SG4 run on HfZrSnN (P-6m2), neutral Zr-on-Hf antisite, 32-atom cell finished: D(E) averaged from about 0.4 eV below to about 0.4 eV above E_F = 0.443 states/eV per atom
r²SCAN run on CaTlBr3 (P21/m), sheet, 2 layers finished: conduction band minimum below the vacuum level = 2.4 eV
HSE run on ScHfRhZn (F-43m, no. 216), iron substitutional on rhodium, 1 in 8 finished: D(E) averaged from about 0.4 eV below to about 0.4 eV above E_F = 0.408 states/eV per atom
EAM (force field) run on TaPd3 (Pmmn, no. 59) finished: V/N = 16 A^3/atom; vs measured: TaPd3 (I4/mmm): volume = 15.01 Å³/atom (diffraction)
HSE run on ZnVO3 (Cmcm, no. 63), phosphorus substitutional on oxygen (4-fold site), 1 in 18 (remark: doubtful: it includes the strain energy of another functional's geometry) finished: substitution energy E_sub = 6.1 eV
GGA-PBEsol run on Cd3ZnSSe3 (Amm2, no. 38), neutral selenium-site vacancy (next to 2 Cd and 2 Zn), 32-atom cell, from the pure elements finished: ΔE_f = 3.1 eV
TM run on Ca2Ir5B4 (Fmmm, no. 69), copper substitutional on iridium (site 3 of 3), 1 in 15 finished: D(E) averaged from about 0.4 eV below to about 0.4 eV above E_F = 0.218 states/eV per atom
SCAN run on Co3Ga (Pm-3m, no. 221) finished: total magnetic moment per atom = 1.1 Bohr magnetons per atom
HSE run on NbWMo2 (010) surface (Immm, no. 71), 9.0 Å film finished: E_vac − E_F = 4.6 eV
r2SCAN+SOC run on Ta3AgAu (I4mm, no. 107) finished: computed band gap E_g = 0.0 eV
r2SCAN+rVV10 run on Ba4Au3 (0001) surface (R-3m, no. 166), 9.1 Å film finished: surface formation energy = 0.4 J/m^2
r²SCAN run on LuPdPb (P-62m) finished: theoretical density = 12.41 g/cc, nearest-neighbor distance averaged over all atoms = 2.894 Å, average distance from Pd to its 9 nearest neighbors = 2.946 Å
r²SCAN run on HfRe3S4Te4 (R3m, no. 160), neutral sulfur-site vacancy (next to 1 Hf and 2 Re), 24-atom cell finished: D(E) averaged from about 0.4 eV below to about 0.4 eV above E_F = 0.499 states/eV per atom
GGA-PBEsol run on CdSn3Se4 (10-10) surface (R-3m, no. 166), 6.0 Å film finished: ionization potential = 4.8 eV
optPBE-vdW run on LaZrTe3 (C2/m), neutral Zr vacancy, 30-atom cell finished: D(E) averaged from about 0.4 eV below to about 0.4 eV above E_F = 0.420 states/eV per atom
DFT-LDA run on CuAs2Se (P3m1) finished: frequency of the lowest Γ-point optical mode (negative values denote imaginary frequencies) = 53.74 cm^-1
DFT-LDA run on CoSbP (P2_1/c, no. 14) (remark: doubtful: it includes the strain energy of another functional's geometry) finished: enthalpy of formation = -0.4 eV atom⁻¹
PBEsol+DMFT run on AuCoS2 (R-3m), Mn substituting for Co, 1 in 7 finished: largest local d moment surviving at long times in the paramagnet = 3.385 Bohr magnetons, maximum short-time (τ = 0) d-shell moment = 3.579 Bohr magnetons
r²SCAN run on Gd4PdGa12 (Im-3m, no. 229), silicon substitutional on gallium (9-fold site), 1 in 24 (remark: doubtful) finished: DOS spin polarization near E_F = -6.81 %, M_tot per cell = 56.14 Bohr magnetons
PBEsol+SOC run on FeCo3Ga2 (101) surface (P4/mmm, no. 123), 5.4 Å film (remark: doubtful: it includes the strain energy of another functional's geometry) finished: surface formation energy = 2.6 J/m^2
PET-OMat-S (machine-learned potential) run on Ti2VGe2 (101) surface (P4/mbm, no. 127), 9.3 Å film finished: surface formation energy = 2.0 J/m^2
vdW-DF run on La4Y4Sc (I4/mmm, no. 139) finished: enthalpy of formation = 0.0 eV atom⁻¹
PET-OMat-S (machine-learned potential) run on Co6Pd3PtNi6 (Fmm2, no. 42) finished: arithmetic mean of the Voigt and Reuss shear moduli = 88.75 GPa, VRH-averaged elastic modulus E = 227.8 GPa, ω_max(Γ) of the simulation cell = 263.8 cm^-1, mixing enthalpy with respect to Pmmm Co3Pt2Ni3 and Pmmm Co3Pd2Ni3 = -1.662 meV atom⁻¹, ν (Hill average) = 0.283, v_L (polycrystal) = 5.293 km/s
r²SCAN run on diyttrium carbide (Y2C) (Fd-3m, no. 227), (001) face, 7.7 Å film finished: surface formation energy = 0.9 J/m^2